crystal, symmetry, case, theory, volume [Å³ per atom], measured
bismuth oxysulfide, "Pnnm, no. 58", 16 GPa, AM05, 15.3, -
LiY2O3H, Immm, -, DFT-PBEsol, 10.1, -
CsCl-type potassium hydride, "Pm-3m, no. 221", -2.4% biaxial strain parallel to (001), r²SCAN+D4, 17.8, unstrained KH (Fm-3m): volume = 23.15 Å³/atom (diffraction)
CaF2-type cobalt disilicide, -, -, DFT (r2SCAN), 12.5, volume = 12.87 Å³/atom (diffraction)